Simulation summary

r2SCAN gives FePd₅Zn₄ (#123) a states at the Fermi level of 0.31 per eV per atom. r2SCAN predicts that Mn2Pd5Pt2 (P-1) has a mean Bader charge (Mn) of 0.97 e, a mean Bader charge (Pd) of -0.15 e and a mean Bader charge (Pt) of -0.61 e. GW (G₀W₀@r2SCAN) gives epsilon-indium sulfide a theoretical least direct gap of 1.67 eV, a quasiparticle weight at valence top of 0.75, a quasiparticle weight at conduction bottom of 0.80, a theoretical band gap with spin-orbit coupling of 1.45 eV and a theoretical least direct gap with spin-orbit coupling of 1.66 eV. When In2S3 (beta, tetragonal, I41/amd) is measured, the band gap is 2.0 eV (single crystal, optical absorption). When In2S3 (β, I41/amd) is measured, the smallest direct gap is 2.03 eV (300 K, optical). r2SCAN+rVV10 predicts that Ag₂MgGaTe₄ (#82) has an energy of formation of -0.35 eV per atom.